Calculated properties

Within GGA-PBE, Cu (Fm-3m) (-2.25% biaxial strain in the (001) plane) is found to have a volume of 11.8 Å³/atom. Measurements on unstrained Cu (Fm-3m) find a volume of 11.81 Å³/atom (diffraction).
hexagonal close-packed Zn was studied in PBE+D3, where its volume equals 14.2 Å³/atom. In experiments on it, the volume is 15.21 Å³/atom (diffraction).
CrB-type YSi was studied in GGA-PBEsol, where its volume equals 21.1 Å³/atom.
TaNbP2 (P4/mmm) was studied in LDA, where its volume equals 15.7 Å³/atom.
Within LAK, antiperovskite Sr3NSb (Pm-3m) is found to have a volume of 28.7 Å³/atom.
Within GGA-PBEsol, RuCoNiAl₃ (P4mm) is found to have a volume of 12.1 Å³/atom.
AlB2-type ZrB2 (P6/mmm) (+1.6% uniaxial strain along [11-20]) was studied in rev-vdW-DF2, where its volume equals 10.4 Å³/atom. When unstrained ZrB2 (P6/mmm) is measured, the volume is 10.18 Å³/atom (diffraction).
rock-salt ScS (Fm3̄m) was studied in GGA-PBEsol, where its volume equals 17.0 Å³/atom. In the lab, it shows a volume of 17.23 Å³/atom (diffraction).
bcc Li (-3% biaxial strain in the (001) plane) was studied in PET-MAD-S 1.6 (machine-learned potential), where its volume equals 21.4 Å³/atom. Experiment gives unstrained Li (Im-3m) a volume of 21.61 Å³/atom (293 K, diffraction).
Within PET-OMAD-S+D3(BJ) (machine-learned potential), GaP (+0.5% biaxial strain in the (001) plane) is found to have a volume of 19.6 Å³/atom. Experiment gives unstrained GaP (F-43m) a volume of 20.24 Å³/atom (diffraction).
Within PET-OMAD-S (machine-learned potential), WMoN₂ (P6̄m2) is found to have a volume of 9.9 Å³/atom.
Within RPBE, tetragonal HfH₂ (+0.8% biaxial strain in the (001) plane) is found to have a volume of 9.0 Å³/atom. In experiments on unstrained HfH2 (I4/mmm), the volume is 8.79 Å³/atom (diffraction).
Within PBEsol+SOC, rock-salt LaTe (Fm-3m) is found to have a volume of 32.6 Å³/atom. In the lab, it shows a volume of 33.32 Å³/atom (diffraction).
Within GGA-PBE, KNaF2 (P4/mmm) is found to have a volume of 17.0 Å³/atom.
Within vdW-DF-C09, LaAuSn (P6₃mc) is found to have a volume of 25.4 Å³/atom.
ZrTi3C4 (Pm-3m) was studied in PET-OMAD-S (machine-learned potential), where its volume equals 10.7 Å³/atom.
AlAs (at 0.5 GPa) was studied in r²SCAN, where its volume equals 22.8 Å³/atom. When AlAs (F-43m) at ambient pressure is measured, the volume is 22.67 Å³/atom (diffraction).
Within r²SCAN, Pt (at 3 GPa) is found to have a volume of 15.1 Å³/atom. Experiment gives Pt (Fm-3m) at ambient pressure a volume of 15.09 Å³/atom (diffraction).
Within PBE+D3(BJ), MgO is found to have a volume of 9.4 Å³/atom. Measurements on it find a volume of 9.35 Å³/atom (300 K, diffraction).
chalcopyrite CuAlTe₂ was studied in GGA-PBEsol, where its volume equals 26.9 Å³/atom.
half-Heusler TiCoSb (F-43m) (-1.2% biaxial strain in the (001) plane) was studied in PET-OMAD-S (machine-learned potential), where its volume equals 16.2 Å³/atom.
β-BeO was studied in GGA-PBEsol, where its volume equals 7.1 Å³/atom. When it is measured, the volume is 6.97 Å³/atom (diffraction).
Within r²SCAN, 3R-CaSi2 (R-3m) (at 2 GPa) is found to have a volume of 21.8 Å³/atom. When CaSi2 (P-3m1) at ambient pressure is measured, the volume is 22.25 Å³/atom (diffraction).
Ga3P2N (I-4m2) was studied in PBEsol+D3, where its volume equals 16.9 Å³/atom.
ScInN₂ (R3m) was studied in PET-OMat-S+D3(BJ) (machine-learned potential), where its volume equals 15.0 Å³/atom.
Within GGA-PBEsol, half-Heusler MgPtSb is found to have a volume of 20.6 Å³/atom.
AgCuAl (P3m1) was studied in PET-OMat-S (machine-learned potential), where its volume equals 15.1 Å³/atom.
Within RPBE, SnSi₃ (P3m1) (-2.4% biaxial strain in the (0001) plane) is found to have a volume of 23.5 Å³/atom.
ZrIrSi3 (I4mm) was studied in PET-OMAD-S (machine-learned potential), where its volume equals 15.8 Å³/atom.
Within LDA, 2H-SiGe (+2.4% biaxial strain in the (0001) plane) is found to have a volume of 21.4 Å³/atom.
Within GGA-PBEsol, NaAlSi (P4/nmm) (at 2 GPa) is found to have a volume of 19.6 Å³/atom. When NaAlSi (P4/nmm) at ambient pressure is measured, the volume is 21.03 Å³/atom (diffraction).
Within rigid-ion Morse (force field), normal spinel MgAl₂O₄ (-3% uniaxial strain along [001]) is found to have a volume of 9.3 Å³/atom. Experiment gives unstrained MgAl2O4 (Fd-3m) a volume of 9.45 Å³/atom (diffraction).